Calculated properties

r²SCANh gives Mg8Cd3BeS12 (space group P1) a computed energy band gap of 3.87 eV.
r²SCAN gives tetragonal Cu₁₅Au₄Ge (space group P4/mmm) a computed energy band gap of 0.00 eV.
HSE06 predicts that calcite (CaCO₃) has a computed energy band gap of 7.13 eV.
Experimentally, MgSc2S4 (Fd-3m) has a band gap of 3.0 eV (powder, 300 K, optical). QSGW predicts that MgSc2S4 (space group Fd-3m) has a computed energy band gap of 3.76 eV.
HSE06 gives monoclinic Hg₅Se (space group C2/m) a computed energy band gap of 0.00 eV.
r²SCANh gives monoclinic Y₁₂Bi₃PaO₂₈ (space group C2/m) a computed energy band gap of 3.07 eV.
Measurements on PbSnS2 (Pnma) find an optical gap of 1.05 eV. HSE06 predicts that orthorhombic PbSnS₂ (space group Pmc2₁) has a computed energy band gap of 1.21 eV.
r²SCANh predicts that Ca7Cu16SnS16 (space group P-3m1) has a computed energy band gap of 2.22 eV.
HSE06 gives tetragonal BeCdSi₂P₄ (space group I-4) a computed energy band gap of 2.05 eV.
HSE06 predicts that BaSrHfSnO6 (space group F-43m) has a computed energy band gap of 5.91 eV.
r²SCAN+rVV10 predicts that rhombohedral Sc₆IrO₁₂ (space group R-3) has a computed energy band gap of 0.86 eV.
HSEsol predicts that tetragonal Cu₈Be₁₅Ga₈SnTe₃₂ (space group P-4) has a computed energy band gap of 0.80 eV.
r²SCAN predicts that orthorhombic HfZr₂N₄ (space group Cmcm) has a computed energy band gap of 0.23 eV.
r²SCAN predicts that triclinic Mg₂B₂O₅ has a computed energy band gap of 6.04 eV.
Measurements on ZnO (F-43m) find a band gap of 3.27 eV (zinc blende). HSE06 predicts that cubic ZnO (space group F-43m) has a computed energy band gap of 2.38 eV.
HSE06 gives Pm16MoSe7O48 (space group P-1) (remark: 4f levels left out) a computed energy band gap of 3.99 eV.
r²SCANh gives monoclinic AgAlSeS (space group Cc) a computed energy band gap of 2.77 eV.
HSE06 predicts that rhombohedral LuO₂H (space group R-3m) has a computed energy band gap of 5.58 eV.
HSE06 gives triclinic Ca₁₂V₇MoO₃₂ (space group P1) a computed energy band gap of 2.13 eV.
HSE06 predicts that orthorhombic MgGa₂GeN₄ (space group Pmn2₁) has a computed energy band gap of 3.63 eV.
HSE06 predicts that rhombohedral CaThN₂ (space group R-3m) has a computed energy band gap of 2.24 eV.
r²SCAN predicts that monoclinic Gd₂CoGe₂ (space group C2/m) has a computed energy band gap of 0.00 eV.
HSE06 predicts that rhombohedral ordered Mg₀.₈Zn₀.₂Se (space group R3m) has a computed energy band gap of 3.06 eV.
HSEsol predicts that monoclinic Ag₈Mg₃Ga₄IrF₂₈ (space group Pm) has a computed energy band gap of 0.00 eV.
HSE06 predicts that tetragonal Ba₄ZrO₆ (space group I4/mmm) has a computed energy band gap of 3.85 eV.
HSE06 gives triclinic Rb₂Cr₂O₇ (space group P-1) a computed energy band gap of 4.20 eV.
r²SCAN gives tetragonal ScCd₁₅ (space group P4/mmm) a computed energy band gap of 0.00 eV.
Experiment gives CaSnO3 (Pnma) a band gap of 4.4 eV (powder, diffuse reflectance). DD-r²SCANH with spin-orbit coupling predicts that CaSnO3 (space group Cmcm) has a computed energy band gap of 5.53 eV.
r²SCAN predicts that tetragonal BeZnGe₂As₄ (space group I-42m) has a computed energy band gap of 0.09 eV.
HSE06+D3 predicts that trigonal ordered Hg₀.₈Cd₀.₂S (space group P3m1) has a computed energy band gap of 0.70 eV.
In the lab, WO3 (γ, monoclinic I) shows a band gap of 2.6 eV (298 K). HSE06 gives orthorhombic WO₃ (space group Pbcm) a computed energy band gap of 2.70 eV.
HSE06 predicts that trigonal ordered Li₂Zr₀.₅Ti₀.₅N₂ (space group P-3m1) has a computed energy band gap of 2.15 eV.